First-principles data

formula, space group, case, method, remark, result, experimental value
ordered Ga0.25Al0.75As, No. 156, "neutral antisite gallium on the arsenic sublattice (Ga(As)) (site 7 of 8), 64-atom simulation cell, with respect to the elemental phases", DFT-HSE06, doubtful: it includes the strain energy of another functional's geometry, defect formation energy 3.42 eV, -
GaAl2P2As, No. 119, "lead dopant on an aluminum site (Pb(Al)), dopant: Pb, 10%", DFT-PBEsol, -, cell spin magnetic moment 0.997 μB; maximum local spin moment 0.109 μB, -
CoNi2Zn, P4/mmm, "(110) surface, 3.6 Å film", DFT-r2SCAN, -, mean nearest-neighbor separation 2.399 Å; z_max − z_min of the slab's atomic positions 2.116 Å; shortest interatomic contact 2.365 Å, -
IrZn15, P-6m2, "Ag substituting for Zn (site 1 of 5), 1 in 45", DFT-r2SCAN, -, ΔE_sub -0.03 eV, -
Nb2MnPd, No. 123, -, DFT-r2SCAN, -, average volume per atom 15.3 Å³/atom, -
BaIrRh2In4, No. 12, -, DFT-r2SCAN, -, average volume per atom 22.6 Å³/atom, -
Ir3Al4, No. 166, -, DFT-HSE06, -, electronic density of states near the Fermi level (within about 0.4 eV) 0.338 states/eV per atom, -
Li2PdI6, No. 162, "2D slab, 1 layer thick", r²SCAN+D3(BJ), -, EA 5.47 eV, -
(10-10) C14 NbMn2 surface, -, 12.4 Å thick film, DFT-r2SCAN, -, E_vac − EF 4.16 eV, -
BaScAs, No. 129, "antimony dopant on an arsenic site (Sb(As)), substituted fraction x = 1/8", TM, -, electronic density of states near the Fermi level (within about 0.4 eV) 1.046 states/eV per atom, -
NiAgCu5, R3m, -, DFT-PBEsol, -, electronic density of states near the Fermi level (within about 0.2 eV) 0.456 states/eV per atom; spin polarization near the Fermi level -12.44 %; maximum local spin moment 0.228 μB, -
Sn3Pb3O8, No. 6, -, DFT-r2SCAN, -, volumetric mass density 7.620 g/cm^3; mean nearest-neighbor separation 2.195 Å; a-axis lattice constant 7.258 Å; length of lattice vector b 3.420 Å; lattice constant c 9.710 Å; conventional unit-cell parameter β 91.03 degrees, -
LaSc3Al8, Cm, "Mg substituting for Sc (next to 12 Al, 3 La and 1 Sc), 1 in 9", PET-OMat-S (machine-learned potential), -, ΔE_sub 1.00 eV, -
(010) Co2AgCu2Al5 surface, No. 8, 4.0 Å thick film, HSE12s, -, calculated VBM–CBM gap 0.00 eV, -
PtAg5, No. 123, "neutral vacant silver site (Va(Ag)) (site 2 of 3), 24 atoms per supercell", HSE12s, -, electronic density of states near the Fermi level (within about 0.4 eV) 0.274 states/eV per atom, -
Ti5Ru4Pd, No. 123, -, DFT-r2SCAN, -, average volume per atom 14.6 Å³/atom, -
(11-20) CaAuAs surface, No. 187, 15.2 Å thick film, DFT-r2SCAN, -, mean nearest-neighbor separation 2.701 Å; z_max − z_min of the slab's atomic positions 13.57 Å; shortest interatomic contact 2.464 Å, -
(001) Pb3S2Se surface, No. 71, 12.7 Å thick film, DFT-r2SCAN, -, E_surf 0.34 J/m², -
NbWMo2, No. 225, "neutral vacant niobium site (Va(Nb)), 32 atoms per supercell", DFT-r2SCAN, -, mean outward NN displacement Δr around the defect -0.047 Å; maximum change in position of a host atom 0.047 Å, -
Sr3CaS4, P4/mmm, -, MACE-MPA-0 (machine-learned potential), -, G_VRH 34.35 GPa; polycrystalline Young's modulus (Hill) 84.19 GPa; elastic modulus C11 94.37 GPa; elastic modulus C12 37.64 GPa; elastic modulus C13 20.76 GPa; elastic modulus C33 112.9 GPa, -
ordered Sr0.5Ca0.5CuAs, No. 164, -, DFT-PBEsol, -, bulk modulus B0 68 GPa, -
Sr2ZnWO6, I4/m, -, DFT-PBEsol, -, average volume per atom 12.3 Å³/atom, Sr2ZnWO6 (Fm-3m): volume = 12.59 Å³/atom (diffraction)
Sr2IrCu3Ga4, No. 115, "neutral interstitial gallium (Ga(i)), 30 atoms per supercell", DFT-PBEsol, -, electronic density of states near the Fermi level (within about 0.4 eV) 0.442 states/eV per atom, -
(100) ScZrS surface, No. 129, 9.0 Å thick film, SG4, -, E_vac − EF 3.19 eV, -